Simulation summary

| formula | symmetry | case | theory | remark | result | experiment |
|---|---|---|---|---|---|---|
| Hg7Se5Te2 | R3m | +1.5% (0001) biaxial strain | r²SCAN | - | elastic strain energy 3.293 meV/atom; avg. in-plane stress (+ = tension) 1.126 GPa | - |
| Mn3NiAl4 | C2/m | - | SCAN+rVV10 | - | net spin moment 1.2 μB per atom | - |
| Co2B | I4/mcm | at 5 GPa | HSE12s | doubtful: the cell isn't fully relaxed | net spin moment 1.3 μB per atom | Co2B (I4/mcm) at ambient pressure: saturation moment per atom 0.5222 μB (single crystal, easy-axis spontaneous magnetization from Arrott-Belov plots) |
| Li4CdN2 | C2/m | +1.2% (0001) biaxial strain | PBEsol | doubtful | extinction coefficient at 589 nm 0.703 | - |
| Ag6SnSO8 | I41/amd | -1% (110) biaxial strain | GAM | - | elastic strain energy 0.698 meV/atom; avg. in-plane stress (+ = tension) -0.497 GPa | - |
| CaIrFeP2 | I-4m2 | - | PBEsol | - | min. optical phonon freq. at Γ (imag. as negative) 146.0 cm-1 | - |
| Y3Sc3Ga2N8 | R3m | - | BEEF-vdW | - | ΔH_f -1.3 eV/atom | - |
| ScZr5N6 | C2/m | pressurized to 4 GPa | BEEF-vdW | - | near-Fermi-level density of states (DOS, window half-width ≈ 0.4 eV) 0.293 states/eV per atom | - |
| Na3SiH7 | P4/mbm | - | r²SCAN | - | calculated band gap E_g 3.0 eV | - |
| TiNb2S2Se4 | P3m1 | - | r²SCAN+D3(BJ) | - | reflectance at 589 nm 29.77 %; index of refraction n for 589 nm light 3.281; extinction coefficient at 589 nm 0.599; index of refraction n for 193 nm light 1.415; extinction coefficient at 193 nm 2.068 | - |
| SnGe2SSe5 | Cm | +2.4% (001) biaxial strain | HSE06+D3 | - | a 6.445 angstrom; b-axis length 11.13 angstrom; c 6.174 angstrom; D_calc 5.180 g/cm³; mean nearest-neighbour (NN) spacing 2.530 angstrom; d_min(Se–first shell) 2.551 angstrom | - |
| NiPdAuZn3 | I4/mmm | +0.75% (110) biaxial strain | HSEsol | - | near-Fermi-level density of states (DOS, window half-width ≈ 0.4 eV) 0.239 states/eV per atom | - |